Computed values

Li<sub>2</sub>CrF<sub>6</sub> (#136) by r2SCAN → largest atomic moment 1.62 μB, magnetisation 0.25 T, lead of parallel spins over the best other order 1 meV per magnetic atom
YbYGa<sub>4</sub> (#191) by r2SCAN → largest atomic moment 0.18 μB, magnetisation 0.02 T, size of the spin polarisation at Fermi level 54 %, lead of parallel spins over the best other order 0.0 meV per magnetic atom
CsCr<sub>3</sub>S<sub>5</sub> (#12) by PBE → largest atomic moment 2.74 μB, magnetisation 0.19 T, lead of parallel spins over the best other order -16 meV per magnetic atom
MgGaCrO<sub>4</sub> (#115) by r2SCAN+U → largest atomic moment 2.45 μB, magnetisation 0.00 T, lead of parallel spins over the best other order -18 meV per magnetic atom
RbSm2NiO5 (Pnma) by r2SCAN+U (remark: 4f moments left out; the magnetic order is undecided) → largest atomic moment 0.99 μB, magnetisation 0.09 T, lead of parallel spins over the best other order -0.1 meV per magnetic atom
NaNiRuO<sub>4</sub> (#6) by r2SCAN+U → largest atomic moment 1.54 μB, magnetisation 0.01 T, size of the spin polarisation at Fermi level 40 %
CsBaUZrO6 (P-421m) by r2SCAN → largest atomic moment 0.91 μB, magnetisation 0.00 T, lead of parallel spins over the best other order -9 meV per magnetic atom
Ca<sub>4</sub>CoO<sub>5</sub> (#166) by r2SCAN+U+rVV10 (remark: the magnetic order is undecided) → largest atomic moment 2.65 μB, magnetisation 0.28 T, lead of parallel spins over the best other order 0.0 meV per magnetic atom
Mg<sub>4</sub>Fe<sub>3</sub>O<sub>8</sub> (#71) by r2SCAN+U → largest atomic moment 3.97 μB, magnetisation 0.47 T, lead of parallel spins over the best other order -93 meV per magnetic atom
sodium ferrite (NaFeO<sub>2</sub>) (#152) by r2SCAN+U → largest atomic moment 3.66 μB, magnetisation 0.00 T, lead of parallel spins over the best other order -332 meV per magnetic atom [measured: NaFeO2 (R-3m): saturation moment per atom = 1.25 μB (in a saturating field, pulsed-field magnetization to 25 T); NaFeO2 (β, Pna21): ordered moment = 4.2 μB (for Fe, 290 K)]
TiVO4 (P212121) by r2SCAN+U → largest atomic moment 0.83 μB, magnetisation 0.21 T, lead of parallel spins over the best other order 6 meV per magnetic atom
YFeCo (Imma) by r2SCAN → largest atomic moment 2.71 μB, size of the spin polarisation at Fermi level 40 %
LiCoCrO4 (P41) by r2SCAN → largest atomic moment 1.87 μB, magnetisation 0.36 T, size of the spin polarisation at Fermi level 100 %, lead of parallel spins over the best other order 9.1 meV per magnetic atom
RbGdO2 (R-3m) by PBE → largest atomic moment 6.80 μB, magnetisation 0.00 T, lead of parallel spins over the best other order -7 meV per magnetic atom
UCr2Si2 (I4/mmm) by r2SCAN → largest atomic moment 2.79 μB, size of the spin polarisation at Fermi level 76 %, lead of parallel spins over the best other order -198 meV per magnetic atom
Eu<sub>2</sub>SiN<sub>3</sub>H (#71) by r2SCAN → largest atomic moment 6.23 μB, magnetisation 1.74 T, size of the spin polarisation at Fermi level 100 %, lead of parallel spins over the best other order 26 meV per magnetic atom
platinum(II) fluoride (PtF<sub>2</sub>) (#71) by r2SCAN+rVV10 (remark: the magnetic order is undecided) → largest atomic moment 0.29 μB, magnetisation 0.00 T, size of the spin polarisation at Fermi level 0.0 %, lead of parallel spins over the best other order -4 meV per magnetic atom
LaUTe<sub>4</sub> (#99) by r2SCAN (remark: the magnetic order is undecided) → largest atomic moment 2.79 μB, magnetisation 0.18 T, size of the spin polarisation at Fermi level 38 %, lead of parallel spins over the best other order 0.0 meV per magnetic atom
CsMnO<sub>2</sub> (#122) by r2SCAN+U → largest atomic moment 3.38 μB, magnetisation 0.62 T, size of the spin polarisation at Fermi level 100 %, lead of parallel spins over the best other order 74 meV per magnetic atom
Mn<sub>2</sub>FeBe<sub>3</sub> (#8) by r2SCAN → largest atomic moment 3.28 μB, magnetisation 0.00 T, size of the spin polarisation at Fermi level 0.0 %, lead of parallel spins over the best other order -43.8 meV per magnetic atom
Fe2(OH)2F4·3H2O (C2) by r2SCAN+U+rVV10 → largest atomic moment 4.04 μB, magnetisation 0.00 T, lead of parallel spins over the best other order -57 meV per magnetic atom
LiCoP<sub>3</sub>O<sub>9</sub> (#4) by r2SCAN+U (remark: the magnetic order is undecided) → largest atomic moment 2.65 μB, magnetisation 0.22 T
VCl2F2 (P2/c) by r2SCAN+rVV10 → largest atomic moment 0.84 μB, magnetisation 0.12 T, lead of parallel spins over the best other order 1 meV per magnetic atom
CuMnO<sub>2</sub> (#15) by r2SCAN+U → largest atomic moment 3.40 μB, magnetisation 0.00 T, lead of parallel spins over the best other order -30.7 meV per magnetic atom [measured: CuMnO2 (triclinic, magnetically ordered, P-1): ordered moment = 3.05 μB (powder, for Mn, earlier neutron diffraction)]